We ran DFT (PBE) on Hg2BiBr (R-3m) (at 2 GPa) and found that its N(E) within ~0.2 eV of E_F is 0.463 states/eV per atom and its average electron speed at the Fermi level is 6.123 10⁵ m/s.
When B2Te5 (I4/m) is calculated with PET-OMat-S (machine-learned potential), the volume per atom is 29 Å^3/atom.
We ran MACE-MPA-0 (machine-learned potential) on ScInN2 (R-3m) (under uniaxial strain of -4.5% in the [0001] direction, other dimensions fixed) and found that its lowest zone-centre optic mode frequency (negative when imaginary) is 125.8 cm^-1.
We ran DFT (PBEsol) on ZnGeN2 (R3m) (-0.8% (0001) biaxial strain) (remark: without LO-TO splitting) and found that its highest phonon wavenumber at q = 0 (without LO–TO splitting) is 774 cm^-1. Experimentally, unstrained ZnGeN2 (Pna21) has a highest zone-centre phonon of 785.9 cm⁻¹ (single crystal, polarized micro-Raman).
When Sc2InN3 (P-3m1) (+2% biaxial strain parallel to (10-10), zero out-of-plane strain) is calculated with DFT (PBEsol), the calculated minimum direct band gap is 1.393 eV.
When Cd4SeTe3 (P3m1) (+1% (0001) biaxial strain) is calculated with DFT (PBEsol), the volume per atom is 33 Å^3/atom.
We ran MACE-MPA-0 (machine-learned potential) on SnSiO4 (Pmn21) and found that its volume per atom is 10 Å^3/atom.
When ScGe2SbSe5 (P3m1) is calculated with DFT (LDA), the conduction-band effective mass is 0.58 m₀.
We ran DFT (PBE) on MnPdPtCo (P4mm) and found that its E_f is 0.0 eV per atom.
We ran PET-OMAD-S (machine-learned potential) on NbCrAlC (P-6m2) (+1.6% (11-20) biaxial strain) and found that its volume per atom is 13 Å^3/atom.
When Ba2MnHgS4 (P4/mmm) (spins alternating (100) planes) is calculated with DFT (PBE), the volume per atom is 30 Å^3/atom.
When AuCu3-type YIn3 (Pm-3m) is calculated with DFT (PBE), the bulk elastic modulus is 56 GPa.
When cubic Laves phase Be2Cu is calculated with RPBE, the calculated E_gap is 0.0 eV.
When MgZn3O4 (Amm2) (-2.4% (010) biaxial strain) is calculated with PBE+D3(BJ), the conduction-band effective mass is 0.23 m₀.
When SnGeSi4N8 (Pm) is calculated with PET-OMat-S (machine-learned potential), the bulk elastic modulus is 188 GPa.
We ran MACE-MPA-0 (machine-learned potential) on In4Al4As7Sb (Pm) (+0.5% (001) biaxial strain) and found that its volume per atom is 27 Å^3/atom.
When Zn3GeO4 (R3m) is calculated with MACE-MPA-0 (machine-learned potential) (remark: doubtful: it includes the strain energy of another functional's geometry), the E_f is -1.4 eV per atom.
We ran DFT (PBEsol) on SiGe (R3m) (-1% (11-20) biaxial strain) and found that its volume per atom is 21 Å^3/atom.
We ran DFT (PBE) on LiF (Fm-3m) (+1% (001) biaxial strain) and found that its crystal density is 2.545 g/cm^3, its average nearest-neighbor distance is 2.013 Å, its shortest F–X distance (X in the first shell) is 2.013 Å, its distance from fluorine to the furthest atom in its first coordination sphere is 2.050 Å and its out-of-plane strain ε_⊥ for the (001) orientation is -0.803 %. Experimentally, unstrained LiF (NaCl type, Fm-3m) has a density of 2.64 g/cm³.
When B2 GaNi (Pm-3m) is calculated with RPBE (remark: without LO-TO splitting), the highest phonon wavenumber at q = 0 (without LO–TO splitting) is 191 cm^-1.
We ran RPBE on CrNbO4 (Cmmm) and found that its volume per atom is 11 Å^3/atom.
We ran DFT (r2SCAN) on Au3PS3 (R3c) (on the lattice of Ag3PS3) and found that its average nearest-neighbor distance is 2.225 Å and its average distance from the Au site to its 3 nearest neighbors is 2.627 Å.
We ran PET-MAD-S 1.6 (machine-learned potential) on C49 TiSi2 and found that its volume per atom is 14 Å^3/atom. Measurements on TiSi2 (Fddd) find a volume of 14.14 Å³/atom (diffraction).
When Li2TiMoO6 (R3) (on the lattice of Li2HfMoO6) is calculated with SCAN, the calculated E_gap is 2.9 eV.